{"compound": "polar orthorhombic (Pca21) Hf0.5Zr0.5O2 with Pb on 3.12% of the cation sites and compensating vacancies on 1.56% of the O sites", "system": "stress-free, one quasi-random Zr16Hf15PbO63 cell", "method": "r²SCAN", "remark": "not checked against measurements", "cell length a [Å]": 5.283, "b [Å]": 5.049, "c lattice parameter [Å]": 5.097}
{"compound": "bulk bcc Fe", "system": "stress-free", "method": "r2SCAN+rVV10", "remark": "not checked against measurements", "lattice constant a [Å]": 2.857}
{"compound": "cation-deficient wurtzite Zn₀.₆₇Mg₀.₃₃O with 6.25% of cation sites vacant to compensate Y on 12.5% of cation sites", "system": "σ = 0, single SQS configuration, Zn₂₃Mg₁₆Y₆O₄₈", "method": "LDA", "remark": "not checked against measurements", "cell length a [Å]": 3.302, "c lattice parameter [Å]": 4.947}
{"compound": "polar orthorhombic (Pca21) Hf₀.₅Zr₀.₅O₂ with Gd on 6.25% of the cation sites and compensating vacancies on 1.56% of the O sites", "system": "(001) thin film under +2% biaxial strain, one quasirandom Hf₁₅Zr₁₅Gd₂O₆₃ supercell", "method": "r²SCAN", "remark": "not checked against measurements", "cell length a [Å]": 5.390, "b [Å]": 5.172, "c lattice parameter [Å]": 5.054}
{"compound": "zinc blende Al₀.₆₇Sc₀.₃₃N with O on 12.5% of the anion sites and compensating vacancies on 4.17% of the cation sites", "system": "σ = 0, single SQS configuration, Al₃₀Sc₁₆N₄₂O₆", "method": "r²SCAN", "remark": "not checked against measurements", "cell length a [Å]": 4.522}
{"compound": "titanium silicon carbide", "space_group": "P6₃/mmc", "method": "r²SCAN", "cell length a [Å]": 3.067, "unit-cell parameter c [Å]": 17.680, "observed": "a = 3.074, c = 17.68 Å (diffraction)"}
{"compound": "perovskite (SrTiO₃)_4 cell with Al occupying 1 and Nb occupying 1 of the Ti positions", "system": "stress-free P4/m structure, most stable ordering found, pseudocubic frame with a ≤ b ≤ c", "method": "r2SCAN+rVV10", "remark": "not checked against measurements", "a-axis length [Å]": 3.874, "lattice constant b [Å]": 3.874, "unit cell parameter c [Å]": 3.917, "volume per formula unit [Å^3]": 58.79, "avg. ∠M–X–M (X = anion linking MX₆ octahedra) [deg]": 172.6}
{"compound": "B2 ScAg", "space_group": "Pm-3m", "method": "r²SCAN", "cell length a [Å]": 3.416, "observed": "a = 3.412 Å (CsCl type, 298 K)"}